Simulation summary

With PBEsol, we obtain for the (110) surface of tetragonal PtNiGeSi (P4mm, No. 99) (9.4-Å-thick slab) an average DOS within approximately ±0.2 eV of the Fermi level of 0.245 states/eV per atom.
Calculations on the (010) surface of orthorhombic TaNbAsP (Imm2, No. 44) (8.5-Å-thick slab) with r2SCAN yield an average DOS within approximately ±0.2 eV of the Fermi level of 0.643 states/eV per atom.
With PBEsol, we obtain for monoclinic ordered PdGe0.5Si0.5 (P21, No. 4) an average DOS within approximately ±0.2 eV of the Fermi level of 0.301 states/eV per atom.
With PBE, we obtain for the (0001) surface of hexagonal close-packed Zr (10.2-Å-thick slab) an average DOS within approximately ±0.2 eV of the Fermi level of 1.589 states/eV per atom.
With rev-vdW-DF2, we obtain for a (111)-oriented film of LaIn3 (~8 Å thick, outermost In replaced by Pb) an average DOS within approximately ±0.2 eV of the Fermi level of 0.463 states/eV per atom.
With PBE, we obtain for ε-Au3In an average DOS within approximately ±0.2 eV of the Fermi level of 0.298 states/eV per atom.
With PBEsol, we obtain for a (111)-oriented film of NiAs2 (~10 Å thick, outermost As replaced by P) an average DOS within approximately ±0.2 eV of the Fermi level of 0.379 states/eV per atom.
With r2SCAN, we obtain for the (001) surface of rock-salt ZrN (Fm-3m) (9.1 Å film) an average DOS within approximately ±0.2 eV of the Fermi level of 0.472 states/eV per atom.
With RPBE, we obtain for tetragonal ZrS (P4/nmm, No. 129) an average DOS within approximately ±0.2 eV of the Fermi level of 0.635 states/eV per atom.
Calculations on the (110) surface of Mn2ZnAl (P4/mmm) (5.7 Å film) with PBE yield an average DOS within approximately ±0.2 eV of the Fermi level of 0.788 states/eV per atom, a DOS spin polarization near EF of -23.13 % and a max. atomic spin moment ms of 3.187 Bohr magnetons.
With optB86b-vdW, we obtain for the (111) surface of Pd (Fm-3m) (15.7 Å film) an average DOS within approximately ±0.2 eV of the Fermi level of 2.148 states/eV per atom.
Calculations on the (110) surface of rock salt ThS (4.0-Å-thick slab) with r2SCAN (remark: doubtful) yield an average DOS within approximately ±0.2 eV of the Fermi level of 1.001 states/eV per atom.
With PBE+D3(BJ), we obtain for an atomically thin sheet of monoclinic FeTaSe4 (Cm, No. 8) (1 monolayer) an average DOS within approximately ±0.2 eV of the Fermi level of 0.277 states/eV per atom.
Calculations on the (101) surface of tetragonal HfWO4 (P4/mmm, No. 123) (11.5-Å-thick slab) with PBE yield an average DOS within approximately ±0.2 eV of the Fermi level of 0.555 states/eV per atom.
Calculations on the (11-20) surface of rhombohedral CoAl3 (R-3m, No. 166) (5.6-Å-thick slab) with r2SCAN yield an average DOS within approximately ±0.2 eV of the Fermi level of 0.499 states/eV per atom, a DOS spin polarization near EF of -18.69 % and a max. atomic spin moment ms of 1.556 Bohr magnetons.
Calculations on the (110) surface of tetragonal NbFeZn2 (P4/mmm, No. 123) (5.8-Å-thick slab) with PBE yield an average DOS within approximately ±0.2 eV of the Fermi level of 0.779 states/eV per atom, a DOS spin polarization near EF of -17.98 % and a max. atomic spin moment ms of 2.434 Bohr magnetons.
With PBE, we obtain for the (10-10) surface of anti-CdI2-type Ta2C (13.4-Å-thick slab) an average DOS within approximately ±0.2 eV of the Fermi level of 0.629 states/eV per atom.
Calculations on the (11-20) surface of PdTe2 (P-3m1) (10.1 Å film) with PBEsol yield an average DOS within approximately ±0.2 eV of the Fermi level of 0.448 states/eV per atom.
Calculations on the (11-20) surface of L11 PtCu (9.5-Å-thick slab) with PBE yield an average DOS within approximately ±0.2 eV of the Fermi level of 0.568 states/eV per atom.
Calculations on a (111) film of YIn3 (about 11 Å thick, with Pb for the outermost In) with r2SCAN (remark: doubtful) yield an average DOS within approximately ±0.2 eV of the Fermi level of 0.422 states/eV per atom.
Calculations on tetragonal AlCu (P4/mmm, No. 123) with RPBE+D3 yield an average DOS within approximately ±0.2 eV of the Fermi level of 0.362 states/eV per atom.
With PBE, we obtain for a (11-20)-oriented film of Al4P2S3 (approximately 8 Å thick, indexed in the ordered unit cell, with Te on the outermost S sites) an average DOS within approximately ±0.2 eV of the Fermi level of 0.410 states/eV per atom.
Calculations on the (10-10) surface of NiAs-type CrSb (P63/mmc) (10.1 Å film) with LDA (remark: doubtful) yield an average DOS within approximately ±0.2 eV of the Fermi level of 0.782 states/eV per atom.
Calculations on the (110) surface of orthorhombic PtPdAuIn (Pmm2, No. 25) (7.1-Å-thick slab) with PBE yield an average DOS within approximately ±0.2 eV of the Fermi level of 0.345 states/eV per atom.
With PBEsol, we obtain for the (11-20) surface of rhombohedral Si3C (R3m, No. 160) (16.5-Å-thick slab) an average DOS within approximately ±0.2 eV of the Fermi level of 0.225 states/eV per atom.
Calculations on the (110) surface of delta′-Ti2N (I41/amd, No. 141) (5.9-Å-thick slab) with vdW-DF-cx yield an average DOS within approximately ±0.2 eV of the Fermi level of 1.032 states/eV per atom.
With PW91, we obtain for the (001) surface of tetragonal NiCu2 (I4/mmm, No. 139) (5.3-Å-thick slab) (remark: doubtful) an average DOS within approximately ±0.2 eV of the Fermi level of 0.779 states/eV per atom.
Calculations on orthorhombic HfV3 (Cmmm, No. 65) with PBE yield an average DOS within approximately ±0.2 eV of the Fermi level of 1.623 states/eV per atom.
With PBEsol, we obtain for the (100) surface of monoclinic ZrTa2Ga9 (C2/m, No. 12) (20.7-Å-thick slab) an average DOS within approximately ±0.2 eV of the Fermi level of 0.344 states/eV per atom.
Calculations on orthorhombic Hf3CN2 (Immm, No. 71) with LDA yield an average DOS within approximately ±0.2 eV of the Fermi level of 0.256 states/eV per atom.
Calculations on a (001) film of CuZr2 (about 11 Å thick, with Ti for the outermost Zr) with r2SCAN yield an average DOS within approximately ±0.2 eV of the Fermi level of 0.897 states/eV per atom, a DOS spin polarization near EF of 23.85 % and a max. atomic spin moment ms of 1.111 Bohr magnetons.
In the lab, MnPSe3 (R-3) shows an ordered moment of 4.67 μB (for Mn, give or take 0.15, at 15 K, by neutron total scattering, on a powder). Calculations on monoclinic MnPSe3 (C2/m, No. 12) with LDA yield an average DOS within approximately ±0.2 eV of the Fermi level of 0.409 states/eV per atom, a DOS spin polarization near EF of 55.40 % and a max. atomic spin moment ms of 3.919 Bohr magnetons.